Task: estimate the r2SCAN result for the Ti-Ag-Al compound Ti$_{4}$AgAl$_{3}$ in I4/mmm.
Answer: density of electronic states g(E) within roughly 0.2 eV on either side of the Fermi level 0.842 states/eV per atom

Task: estimate the r2SCAN result for the W-Ni-Pt compound WNi$_{3}$Pt in Cm.
Answer: V/N 12.4 Å³ per atom

Q: What does PET-MAD-S 1.6 (machine-learned potential) give for HgBaAsH in P4/nmm (biaxially strained by -1.5% in the (001) plane)?
A: The lowest optical-branch frequency at the BZ center (negative for an imaginary mode) is 36.53 cm^-1.

Task: estimate the LDA result for the hafnium cobalt boride HfCo$_{3}$B in Pm$\bar{3}$m.
Answer: lowest optical-branch frequency at the BZ center (negative for an imaginary mode) 128.6 cm^-1

Task: estimate the LDA result for the Ti-Cu-Zn-Al compound TiCuZnAl in Pmmm.
Answer: density of electronic states g(E) within roughly 0.2 eV on either side of the Fermi level 0.665 states/eV per atom and average band velocity magnitude at E$_{F}$ 3.662 10⁵ m/s

Q: What does HSE06 give for monoclinic Ag$_{2}$CO$_{3}$ (under an applied pressure of 7.5 GPa)?
A: The V/N is 11.5 Å³ per atom.
In experiments on Ag2CO3 (P21/m) at ambient pressure, the volume is 12.57 Å³/atom (diffraction).

Task: estimate the r2SCAN result for FeCaOS in Cmc2$_{1}$.
Answer: electron effective mass 1.09 m_0

Q: What does SCAN+rVV10 give for PtTeCl2 in P21/m?
A: The theoretical electronic band gap is 1.62 eV.

Task: estimate the PBEsol result for Na2Ag2Cl3Br in P4/mmm.
Answer: direction-averaged optical dielectric constant 4.147 and zero-frequency electronic refractive index (directional average) 2.037

Q: What does PBEsol give for V$_{4}$GeTe$_{8}$ in F$\bar{4}$3m?
A: The calculated density is 6.827 g/cm³, the average nearest-neighbor distance ⟨d$_{NN}$⟩ is 2.613 Å, the a-axis lattice constant is 10.81 Å and the mean bond length between the Ge site and its 4 nearest neighbours is 2.635 Å.

Q: What does MEAM (force field) give for Mn2FeNi in Pmm2?
A: The Hill shear modulus is 47.46 GPa, the polycrystalline Young's modulus (Hill) is 129.2 GPa, the ν$_{VRH}$ is 0.361, the longitudinal acoustic velocity (polycrystalline average) is 5.279 km s⁻¹, the isotropic aggregate V$_{S}$ is 2.464 km s⁻¹ and the Debye characteristic temperature from elastic data is 361.6 K.

Task: estimate the LDA result for NbRuSi in P4/nmm.
Answer: density of electronic states g(E) within roughly 0.2 eV on either side of the Fermi level 0.703 states/eV per atom

Q: What does HSE06 give for ordered Mg$_{0.6}$Zn$_{0.4}$Se$_{0.4}$Te$_{0.6}$ in Imm2?
A: The ΔH$_{f}$ is -0.95 eV per atom.

Task: estimate the MACE-MPA-0 (machine-learned potential) result for the Ag-Au-Cu compound Ag$_{5}$AuCu$_{2}$ in I4/mmm.
Answer: lowest optical-branch frequency at the BZ center (negative for an imaginary mode) 36.98 cm^-1

Q: What does GAM give for delta-Ni$_{2}$Al$_{3}$ in P$\bar{3}$m1 ([0001], [11$\bar{2}$0] shear strain component = +2.25%) (remark: without LO-TO splitting)?
A: The ω$_{max}$(Γ) is 400 cm^-1.

Task: estimate the r2SCAN result for K2Na2HfTe4 in C222.
Answer: ΔH$_{f}$ -1.11 eV per atom

Q: What does MACE-MPA-0 (machine-learned potential) give for Ir2InAl in P4/mmm?
A: The lowest optical-branch frequency at the BZ center (negative for an imaginary mode) is 71.20 cm^-1.

Q: What does r2SCAN+SOC give for Ca2AuMg in P4/mmm (on the lattice of Ca2AuAg)?
A: The density of electronic states g(E) within roughly 0.2 eV on either side of the Fermi level is 0.633 states/eV per atom and the average band velocity magnitude at E$_{F}$ is 5.028 10⁵ m/s.

Task: estimate the HSE06 result for the Ba-Sc-Mg-In compound BaScMg$_{2}$In$_{2}$ in P$\bar{3}$m1.
Answer: V/N 29.0 Å³ per atom

Q: What does vdW-DF3-opt1 give for Y10PN in P2/m?
A: The theoretical electronic band gap is 0.00 eV.

Task: estimate the TPSS result for the hafnium tantalum vanadium carbide Hf$_{2}$TaVC$_{4}$ in Cmmm (remark: doubtful: it includes the strain energy of another functional's geometry).
Answer: ΔH$_{f}$ -0.80 eV per atom

Task: estimate the PBEsol result for HgAcO$_{6}$I in P312 (biaxially strained by -1.5% in the (0001) plane).
Answer: V/N 15.4 Å³ per atom

Task: estimate the PBEsol+DMFT result for the zirconium cobalt nickel silicide ZrCoNiSi$_{2}$ in I$\bar{4}$m2 (uniaxial strain ∥ [001]: +2%, transverse dimensions constant).
Answer: largest screened d-shell local moment in the paramagnetic phase 0.390 Bohr magnetons, maximum short-time (τ = 0) d-shell moment 1.388 Bohr magnetons and effective mass enhancement 1.473

Task: estimate the PBEsol result for RbSbO2 in C2/c (remark: without LO-TO splitting).
Answer: ω$_{max}$(Γ) 604 cm^-1

Task: estimate the LDA result for the zirconium palladium oxide ZrPd$_{2}$O$_{6}$ in P$\bar{3}$1m (ε_[1$\bar{1}$00] = +0.5%, uniaxial).
Answer: theoretical smallest valence-to-conduction band gap at the same k-point 1.135 eV

Q: What does r2SCAN give for ordered Zn$_{0.6}$Hg$_{0.4}$Te in R3m?
A: The electron effective mass is 0.05 m_0.

Task: estimate the OFR2 result for BeZn3Te4 in P-4m2 (+1.2% biaxial strain in the (100) plane).
Answer: V/N 26.8 Å³ per atom

Q: What does PBEsol give for ZrSiO$_{4}$ in I$\bar{4}$m2?
A: The V/N is 11.4 Å³ per atom.
Experimentally, ZrSiO4 (I41/amd) has a volume of 10.88 Å³/atom (diffraction).

Q: What does LDA give for SrPdCuGe₂ in I-4m2, #119 (at 8 GPa)?
A: The density of electronic states g(E) within roughly 0.2 eV on either side of the Fermi level is 0.455 states/eV per atom.

Task: estimate the vdW-DF-cx result for the indium antimonide InSb in I4$_{1}$/amd.
Answer: density of electronic states g(E) within roughly 0.2 eV on either side of the Fermi level 0.522 states/eV per atom

Task: estimate the PBEsol result for the barium rhodium gallium arsenide BaRh$_{2}$GaAs in I4mm.
Answer: V/N 20.4 Å³ per atom

Q: What does HSE06+D3(BJ) give for rhombohedral Sb2Te3 in R-3m (+1.2% shear strain between [1-100] and [11-20]) (remark: doubtful: the gap is so narrow that the bands may be crossed or inverted)?
A: The theoretical smallest valence-to-conduction band gap at the same k-point is 0.123 eV.